Formula; Symmetry; System; Theory; Remark; Result; lab value
ZrV2C3; Immm; -; GGA-PBEsol; -; formation energy -0.52 eV/atom; -
monoclinic TaW6; C2/m; -; PET-MAD-S 1.6 (machine-learned potential); -; softest optical mode frequency at q = 0 (negative if unstable) 110.7 cm⁻¹; -
tetragonal MnAu2; I4/mmm; (001) face, 4.3 Å film; MACE-MPA-0 (machine-learned potential); -; specific surface energy 1.06 J m⁻²; -
Ag2BrCl; P4/mmm; -; GFN1-xTB (tight binding); -; bulk elastic modulus 56 GPa; -
wurtzite HgTe; P6_3mc; -; Stillinger-Weber (force field); -; volume 33.7 Å³/atom; HgTe (F-43m): volume 34.01 Å³/atom (diffraction)
tetragonal Nb2W2Mo; I4/mmm; -; SevenNet-0 (machine-learned potential); -; bulk elastic modulus 244 GPa; -
tetragonal TiVO4; P-42_1m; (100) face, 4.6 Å film; GGA-PBE; -; "average distance from each atom to its closest neighbor 1.809 Å; z_max − z_min of the slab's atomic positions 4.285 Å; separation of the closest pair of atoms 1.784 Å"; -
hexagonal HfRe2; P6_3/mmc; neutral hafnium on the rhenium site (Hf_Re) (site 2 of 2), 36-atom cell; GGA-PBEsol; -; density of states within about 0.4 eV of the Fermi energy 0.816 states/eV per atom; -
orthorhombic PdNiSi2; Pmn2_1; (100) face, 8.5 Å film; GGA-PBE; -; work function φ 4.74 eV; -
orthorhombic LiAlBr4; Cmmm; -; SCAN; -; calculated E_gap 3.13 eV; -
Te5Se; C2; -; MACE-MPA-0+D3(BJ) (machine-learned potential); doubtful; elastic Debye temperature θD 137.1 K; -
monoclinic TaVSb2O10; Cm; -; DFT-LDA; -; "Ta–neighbour distance averaged over the 6 closest atoms 1.985 Å; V–neighbour distance averaged over the 6 closest atoms 1.898 Å"; -
tetragonal Bi2O2S; I4/mmm; nitrogen on the oxygen site (N_O), 1 in 10; GGA-PBE; -; "net spin magnetic moment per cell 0.991 μ_B; largest local magnetic moment (spin contribution) 0.221 μ_B"; -
TaAsBr; R3m; sheet, 1 layer; PBE+D3(BJ); doubtful; work function φ 3.87 eV; -
orthorhombic HfSnSiGeO8; Imm2; antimony on the tin site (Sb_Sn), 1 in 4; GGA-PBEsol; -; "a-axis length 6.432 Å; length of lattice vector b 6.527 Å; c-axis length 6.017 Å; ⟨dNN⟩ (dopant site, 6-fold coordination) 2.076 Å; relative change in mean atomic volume 0.830 %"; -
tetragonal Cd2ZnSSe2; I-4m2; (100) face, 8.4 Å film; GGA-PBE; -; ionization potential (IP) 5.74 eV; -